Calculated properties

At the HSE06 level, a native copper interstitial (Cuᵢ) in cubic Y₃Cu₃Sb₄ (space group I4̄3d) shows a transition level above valence band (+1/0) of 0.63 eV and a transition level below conduction band (+1/0) of 0.00 eV.
At the r2SCAN level, the (001) face of CaC2-type BaO₂ (O termination above Ba) shows a tensile surface stress averaged over directions of 1.1 N/m.
At the DD-RSH-CAM level, Ge on Mg's site in MgGeN2 (space group Cm) (site 2a at 0 0 0) (remark: further charges may be stable) shows a transition level above valence band (+2/+1) of 3.02 eV and a transition level below conduction band (+2/+1) of 0.37 eV.
According to r2SCAN, a pair made of a germanium-on-gallium substitution and a beryllium-on-gallium substitution (Ge(Ga)–Be(Ga)) in monoclinic Ga₂O₃ has a lowest energy found relative to the nearest pair (charge 0, 4.34 Å apart) of 0.16 eV.
At the r2SCAN with HSE06 band edges level, antisite tin on the zinc sublattice (Sn(Zn)) in kesterite Cu₂ZnSnSe₄ (space group I4̄) (remark: further charges may be stable) shows a unpaired electrons (charge +2) of 0.00 and a unpaired electrons (charge +1) of 1.
At the r2SCAN level, the (111) surface of Sr2FeMoO6 (space group Fm-3m) (ending in half a plane of Fe over SrO3) shows an outer atoms move out from slab middle (Fe) of -0.48 Å.
According to r2SCAN, the (001) face of monoclinic Hf₂Ta₂C₃ (space group C2/m) (Ta termination above C) has a work function of 3.89 eV.
At the r2SCAN level, the (010) face of orthorhombic Dy₃GaS₆ (space group Cmc2₁) (2 S termination above S, from the bulk band edges) (remark: 4f levels left out) shows an ionization energy of 7.16 eV.
According to HSE06, the (001) face of orthorhombic AgPtAsS₂ (space group Cmc2₁) (S termination above S and AgPt, from the bulk band edges) has an electron affinity of 5.41 eV.
At the r2SCAN level, the (121) face of tetragonal MgRh₄ (space group I4/m) (MgRh₄ termination above MgRh₄) shows an outer atoms move out from slab middle (Rh) of -0.10 Å and an outer atoms move out from slab middle (Mg) of 0.29 Å.
At the r2SCAN level, the (102) face of tetragonal ZnPt(CN)₄ (space group P4₂/mcm) (CN termination above CN and ZnPt) shows an empty surface states below conduction bottom of 0.17 eV and a tensile surface stress averaged over directions of 0.5 N/m.
At the r2SCAN level, the (001) surface of CaPbO3 (space group Pnma) (ending in 2 O over O, from the bulk band edges) shows an ionization energy of 6.21 eV.
According to r2SCAN, the (101) face of natisite-type Na₂TiGeO₅ (half a layer of Na termination above 2 O, from the bulk band edges) has an ionization energy of 5.83 eV.
At the r2SCAN level, the (101) face of ThCr2Si2-type BaZn₂P₂ (P termination above Zn, from the bulk band edges) shows an ionization energy of 4.60 eV. In the lab, BaZn2P2 (I4/mmm) shows an ionisation energy of 4.9 eV (powder, photoelectron yield spectroscopy).
According to r2SCAN+rVV10 with HSE06 band edges, Fe on In's site in chalcopyrite InAlAs2 (space group I-42d) (in the growth that favours it most) has a formation energy with Fermi level at valence band top (charge +1) of 1.75 eV, a formation energy with Fermi level at valence band top (charge 0) of 1.11 eV, a formation energy with Fermi level at valence band top (charge -1) of 2.04 eV and a formation energy with Fermi level at valence band top (charge -2) of 4.05 eV.
At the HSE06 level, a random substitutional alloy of CuGaₓB₁₋ₓSe₂ (x = 0.375) (space group I4̄2d) shows a computed band gap of 2.23 eV.
At the r2SCAN+rVV10 with HSE06 band edges level, antisite cadmium on the tellurium sublattice (Cd(Te)) in rhombohedral MgCdTe₂ (space group R3m) (site 3a at 0 0 0.88, in the growth that favours it most) shows a formation energy with Fermi level in mid gap of 2.27 eV.
According to r2SCAN with HSE06 band edges, a lithium-on-cadmium substitution (Li(Cd)) in tetragonal CdZn₄Se₅ (space group I4̄m2) (remark: further charges may be stable) has a unpaired electrons (charge 0) of 1 and a unpaired electrons (charge -1) of 0.00.
At the r2SCAN+rVV10 level, rhombohedral MnPdTe₂ (space group R3m) shows a layer thickness between outermost nuclei of 3.97 Å, a layer strain when freed of -0.6 %, a layer spacing in the crystal of 6.97 Å and a shortest contact between layers of 3.87 Å.
According to r2SCAN with HSE06 band edges, a europium-on-neodymium substitution (Eu(Nd)) in monoclinic Nd(IO₃)₃ (space group P2₁/c) has a unpaired electrons outside 4f shells (charge 0) of 6 and a unpaired electrons outside 4f shells (charge -1) of 7.
At the r2SCAN with HSE06 band edges level, Al on Hf's site in Hf3O3N2 (space group Cm) (site 2a at 0.73 0 0.88) shows a unpaired electrons (charge 0) of 1 and a unpaired electrons (charge -1) of 0.00.
At the r2SCAN level, the (001) face of tetragonal Ga₂SbP (space group I4̄2d) (half a layer of Ga termination above SbP, from the bulk band edges) shows an electron affinity of 3.43 eV.
At the r2SCAN with HSE06 band edges level, Ga vacancy in GaAlN2 (space group P3m1) shows a unpaired electrons (charge +3) of 0.00, a unpaired electrons (charge +1) of 0.00, a unpaired electrons (charge 0) of 3, a unpaired electrons (charge -1) of 2, a unpaired electrons (charge -2) of 1 and a unpaired electrons (charge -3) of 0.00.
According to r2SCAN+rVV10 with HSE06 band edges, a phosphorus-on-selenium substitution (P(Se)) in monoclinic As₂Se₃ (site 4e at 0.13 0.62 0.6, in the growth that favours it most) (remark: further charges may be stable) has a formation energy with Fermi level in mid gap of 0.96 eV.